Simulation summary

| Crystal | Symmetry | System | Functional | Remark | Result | expt. |
|---|---|---|---|---|---|---|
| NbMo2SSe5 | - | neutral Se vacancy (site 1 of 5) in a sheet, 27-atom cell | DFT-PBEsol | - | density of states within about 0.4 eV of the Fermi energy 0.386 states/eV per atom | - |
| AuLaO₃ | P2₁/m | neutral lanthanum antisite on the gold site, 30-atom supercell, elemental reference states | DFT-PBEsol | - | defect formation energy -6.28 eV | - |
| AlBInSb₃ | Imm2 | neutral indium vacancy, 30-site supercell | optB88-vdW | - | density of states within about 0.4 eV of the Fermi energy 0.206 states/eV per atom | - |
| ZnWSe4 | Pnc2 | - | DFT-HSE06 | - | density of states within about 0.4 eV of the Fermi energy 0.215 states/eV per atom | - |
| A15 Ta3Au | Pm-3n | Nb substituting for Au, 6.25% Nb | DFT-HSE06 | - | density of states within about 0.4 eV of the Fermi energy 0.818 states/eV per atom | - |
| CaIr₂ScTa | I4̄m2 | (100) facet, 6.5 Å thin film | DFT-r2SCAN | - | vacuum work function 3.74 eV | - |
| GeO₄U | I4₁/a | (001) facet, 11.0 Å thin film | PBEsol+SOC | - | E_surf 0.97 J/m2 | - |
| C₂TiV₂ | R3̄m | - | DFT-HSE06 | - | calculated VBM–CBM gap 0.00 eV | - |
| Zr2Ag3PdSn2 | Pn-3m | - | mBEEF | - | formation enthalpy -0.30 eV atom⁻¹ | - |
| Sc3Rh2 | P-3m1 | (0001) surface, 5.5 Å film | DFT-PBEsol | - | E_surf 0.99 J/m2 | - |
| Ga₄InP₅ | R3m | - | PET-OMat-S (machine-learned potential) | - | formation enthalpy -0.36 eV atom⁻¹ | - |
| Co₂Mn₃ | C2/c | - | DFT-r2SCAN | - | calculated VBM–CBM gap 0.00 eV | - |
| CdS₂Zn | Pmn2₁ | (110) facet, 10.2 Å thin film | MACE-MPA-0 (machine-learned potential) | - | E_surf 0.30 J/m2 | - |
| Ac₂H₄S₂Sr | I4/mmm | (100) facet, 8.3 Å thin film | DFT-r2SCAN | - | calculated smallest valence-to-conduction band gap at the same k-point 2.043 eV | - |
| Sb4SeTe5 | - | sheet | r2SCAN+rVV10 | - | ionization potential 5.00 eV | - |
| BNi₃ | P1 | iron-for-nickel substitution (next to 3 B and 10 Ni), 1 of 24 replaced | DFT-HSE06 | - | density of states within about 0.4 eV of the Fermi energy 0.314 states/eV per atom; spin polarisation in the vicinity of the Fermi level -11.84 %; net magnetic moment of the simulation cell (spin only) 11.39 μB; largest local magnetic moment (spin contribution) 3.228 μB | - |
| NiAs-type CuSn | P6₃/mmc | gold-for-tin substitution, 1 of 16 replaced | HSE12s | - | density of states within about 0.4 eV of the Fermi energy 0.265 states/eV per atom | - |
| Ba₂PbSn₃Te₆ | Cm | - | PET-MAD-S 1.6 (machine-learned potential) | - | S-wave velocity of the polycrystalline material 1.825 km s⁻¹; elastic-constant Debye temperature TD 182.1 K | - |
| CdCu₂S₃SeSi | Cm | (010) facet, 15.5 Å thin film | DFT (LDA) | doubtful: it includes the strain energy of another functional's geometry | E_surf 0.82 J/m2 | - |
| Ag₂Cd₃Pd₄ | Immm | - | DFT-r2SCAN | - | density of states within about 0.4 eV of the Fermi energy 0.313 states/eV per atom; energy of mixing ΔE_mix (reference states: Pd₄Ag₅ and Pd₄Cd₅, both in space group I4/mmm) -45.01 meV per atom | - |
| Ba₃O₉Ru₂Zr | P6₃/mmc | manganese-for-ruthenium substitution, 1 of 4 replaced | DFT-PBEsol | - | spin polarisation in the vicinity of the Fermi level 24.49 %; net magnetic moment of the simulation cell (spin only) 0.706 μB; largest local magnetic moment (spin contribution) 2.311 μB | - |
| Pb₄S₅Sn | C2/m | - | GW (G₀W₀@r2SCAN) | doubtful | calculated largest Eg near the Fermi energy 0.415 eV; calculated E_LUMO − E_HOMO 0.415 eV | Pb0.8Sn0.2S (alloy, Pnma): band gap = 1.22 eV (295 K, diffuse reflectance) |
| In₂Te₅ | C2/m | - | rev-vdW-DF2 | - | average volume per atom 34.3 Å³ per atom | In2Te5 (C2/c): volume = 35.19 Å³/atom (diffraction) |
| Cu₂SnSr | R3̄m | (112̄0) facet, 8.9 Å thin film | r2SCAN-L | - | density of states within about 0.2 eV of the Fermi energy 0.340 states/eV per atom | - |